Within rev-vdW-DF2, SnCdBr4 (C2/m, No. 12) (fixed CdSnCl4 cell) is found to have a calculated lowest direct bandgap of 2.434 eV. Experimentally, unstrained ZnO (P63mc) has a band gap of 3.2 eV (300 K). wurtzite ZnO (P63mc) (+1.8% shear strain between [1-100] and [0001]) was studied in PBE0@PBE, where its calculated lowest direct bandgap equals 3.161 eV. In experiments on unstrained MgTe (β, wurtzite, P63mc), the band gap is 3.49 eV (direct). Within GGA-PBEsol, wurtzite magnesium telluride (P63mc, No. 186) ((11-20)-plane biaxial strain: +2%) is found to have a calculated lowest direct bandgap of 2.165 eV. Experiment gives unstrained SrSe (NaCl type, Fm-3m) a smallest direct gap of 4.47 eV (single crystal, 2 K, direct gap at X point). SrSe (strontium monoselenide) (Fm-3m, No. 225) (fixed CaSe cell) was studied in GW (G₀W₀@PBEsol), where its calculated lowest direct bandgap equals 3.646 eV. In experiments on GaP0.5As0.5 (alloy, F-43m), the smallest direct gap is 2.04 eV (polycrystal, 1e+17 carriers per cm³, 300 K, electroreflectance). Within PBE0@PBE, CuPt-ordered Ga2PAs (R3m) (+2% uniaxial strain along [11-20], other dimensions held) is found to have a calculated lowest direct bandgap of 1.901 eV. W4S7Se (Pm) (-0.5% uniaxial strain along [010]) was studied in PBE0@PBE, where its calculated lowest direct bandgap equals 2.556 eV. In experiments on WSSe (alloy, P63/mmc), the optical gap is 1.77 eV (1 layer, micro-photoluminescence peak). WSSe (P-3m1, No. 164) ((0001)-plane biaxial strain: +3%) was studied in HSE06@PBE, where its calculated lowest direct bandgap equals 1.818 eV. Experimentally, Si3N4 (cubic spinel, Fd-3m) has a band gap of 4.8 eV (powder, soft X-ray absorption and emission spectroscopy). β-trisilicon tetranitride was studied in HSE, where its calculated lowest direct bandgap equals 5.991 eV. Measurements on GaInP2 (alloy, F-43m) find a band gap of 1.9 eV (295 K). GaInP2 (P3m1, No. 156) was studied in GGA-PBE, where its calculated lowest direct bandgap equals 0.561 eV. NbRb3Se4 (I-42m, No. 121) (under 1.5 GPa) was studied in revTPSS, where its calculated lowest direct bandgap equals 2.151 eV. In the lab, BN (hexagonal (h-BN), P63/mmc) shows a smallest direct gap of 6.4 eV (film, 300 K, photocurrent spectroscopy). BN (boron nitride) (P-6m2, No. 187) (under 1 GPa) was studied in GW (G₀W₀@PBE), where its calculated lowest direct bandgap equals 6.021 eV. CdLiF3 (Pm-3m, No. 221) was studied in PBE0, where its calculated lowest direct bandgap equals 7.228 eV.